GdPdCd4 (space group Cmcm) by PBE+U => lattice parameter a 4.206 Å, b-axis lattice constant 16.60 Å, lattice parameter c 7.972 Å
Si3CSn2 (space group P3m1), at 8 GPa by DFT (PBEsol) => D_calc 5.546 g/cc, mean nearest-neighbor separation 2.268 Å, minimum distance from Si to its nearest neighbors 1.834 Å, longest Si–X distance (X = first-shell neighbor) 2.940 Å, relative volume change -20.37 %
Hf2CaBaO6 (space group P4/mmm) by r2SCAN meta-GGA => formation energy -3.57 eV per atom
Co4GeSi3 (space group P21), at 2.5 GPa by DFT (PBE) => cell volume per atom 11.1 Å3/atom
Ba2SrTi3O9 (space group Amm2) by rigid-ion Morse (force field) (remark: doubtful) => lowest Γ-point phonon frequency excluding acoustic modes (imaginary reported as negative) 91.30 1/cm
Sn3Au (space group Fm-3m) by DFT (PBE) => calculated band gap 0.00 eV
SnSSe, sheet, +3% biaxial strain in its plane by PBEsol+SOC => calculated band gap 0.95 eV
cubic spinel cobalt ferrite by DFT (PBE) => D_calc 5.392 g/cc, mean nearest-neighbor separation 1.925 Å, lattice parameter a 8.330 Å, mean distance between the cobalt site and the 4 closest atoms 1.879 Å [experiment: density = 5.29 g/cm³ (spinel, X-ray density), a = 8.39 Å (spinel, 298 K)]
SnHfO4 (space group P-3m1) by PBE+D3(BJ) => CBM effective mass 0.44 m₀
hcp thulium (space group P63/mmc), biaxial ε∥ = -3%, (0001) plane by DFT-LDA => maximum site-projected spin moment 1.176 μB, strain energy 14.03 meV/atom, avg. in-plane stress (+ = tension) -2.759 GPa [experiment: unstrained Tm (hexagonal, P63/mmc): ordered moment = 7 μB (for Tm, neutron diffraction)]
ZnTaB4 (space group Pmmm), constrained to the TaAlB4 lattice by DFT (PBEsol) => electronic DOS g(EF) 0.174 states/eV per atom
VHfS4 (space group Pc) by r2SCAN meta-GGA => magnetization M 0.17 Bohr magnetons per atom
SnAg3 (space group I4/mmm) by AM05 => calculated band gap 0.00 eV [experiment: SnAg3 (Pmmn): band gap = 0 eV (a metal, no gap)]
MgZnO2 (space group P3m1), +3% uniaxial strain along [11-20] by GW (G₀W₀@PBEsol) => calculated direct band gap 3.434 eV [experiment: MgZnO2 (alloy, P63mc): band gap = 4.5 eV (film)]
ScZnAlC2 (space group P-4m2) by MACE-MPA-0 (machine-learned potential) => cell volume per atom 13.5 Å3/atom
Sr2BaPAs (space group P4mm) by PET-OMat-S+D3(BJ) (machine-learned potential) (remark: without LO-TO splitting) => ω_max(Γ) 261 1/cm
GeSiO4 (space group Pmn21) by HSE06@PBE => calculated direct band gap 4.861 eV
Cu2MgSe2 (space group P-4m2), +0.5% [100] uniaxial strain by DFT (PBEsol) => strain energy 0.098 meV/atom, uniaxial stress σ (positive in tension) 0.335 GPa
NiPtGe (space group Pm), biaxial ε∥ = -0.8%, (010) plane by PET-OMat-S (machine-learned potential) => strain energy 0.506 meV/atom, avg. in-plane stress (+ = tension) -0.785 GPa
C49 hafnium digermanide, biaxial ε∥ = -0.5%, (001) plane by DFT (PBEsol) => average DOS within approximately ±0.2 eV of the Fermi level 0.271 states/eV per atom, strain energy 0.693 meV/atom, avg. in-plane stress (+ = tension) -1.099 GPa
NaCl-type tin monophosphide, -4.5% [001] uniaxial strain, lateral dimensions fixed by MACE-MPA-0 (machine-learned potential) => strain energy 29.25 meV/atom, uniaxial stress σ (positive in tension) -10.68 GPa
Pb3HfTi2O9 (space group P4/mmm) by AM05 => CBM effective mass 0.73 m₀
Sn2LaKO6 (space group P4/mmm) by PET-OMat-S+D3(BJ) (machine-learned potential) => cell volume per atom 13.6 Å3/atom
hexagonal lanthanum bromide, biaxial ε∥ = +1.2%, (0001) plane by HSE06 hybrid DFT => calculated direct band gap 4.506 eV [experiment: unstrained LaBr3 (P63/m): optical gap = 5.4 eV (10 K, synchrotron luminescence excitation spectra)]